DFT results

Within r²SCAN, Pt5Sn2 (P4/mmm) is found to have a calculated energy band gap of 0.0 eV.
Within HSE06+D3, AgIn3Sb2Te2 (P-4m2) is found to have a calculated energy band gap of 0.6 eV.
Within HSE06, Ba2Al2S5 (C2/c) is found to have a calculated energy band gap of 4.3 eV.
Within HSE06, InGa3O6 (Cm) is found to have a calculated energy band gap of 3.4 eV. When (In0.25Ga0.75)2O3 (alloy) is measured, the band gap is 4.55 eV (PLD film).
Within GW (G0W0@r²SCAN), perovskite BaZrS3 (Pnma) (start: r²SCAN) is found to have a calculated energy band gap of 1.9 eV. Experimentally, it has a band gap of 1.83 eV (distorted perovskite, powder, diffuse reflectance and transmittance).
Within HSE06, TiTaVCo3Sn2Bi (Cm) is found to have a calculated energy band gap of 1.4 eV.
ZnGa2Se4 (C2) was studied in HSE06, where its calculated energy band gap equals 2.4 eV. As measured, ZnGa2Se4 (phase not stated) has a band gap of 2.2 eV (298 K, approximate).
CsRbBa3PtHfTa2O13 (Cmcm) was studied in HSE06, where its calculated energy band gap equals 2.9 eV.
Within r²SCAN+rVV10, Ge7N8 (Cm) is found to have a calculated energy band gap of 0.4 eV.
antiperovskite Mg3BiN was studied in HSE06, where its calculated energy band gap equals 1.3 eV.
Within HSE06, ZnBeSiO4 (R3) is found to have a calculated energy band gap of 6.1 eV.
In2SiF6 (Fm-3m) was studied in HSE06, where its calculated energy band gap equals 4.7 eV.
Within HSE06, NaBaSnTaO6 (P42/mmc) is found to have a calculated energy band gap of 5.5 eV.
Within HSE06, NaPt3In5Ga (P-3m1) is found to have a calculated energy band gap of 0.0 eV.
Within G0W0 with spin-orbit coupling, ScSbSe3 (C2/c) is found to have a calculated energy band gap of 1.6 eV.
Sr2Ta2O7 (Cmcm) was studied in HSE06, where its calculated energy band gap equals 4.5 eV. Measurements on it find a band gap of 4.5 eV.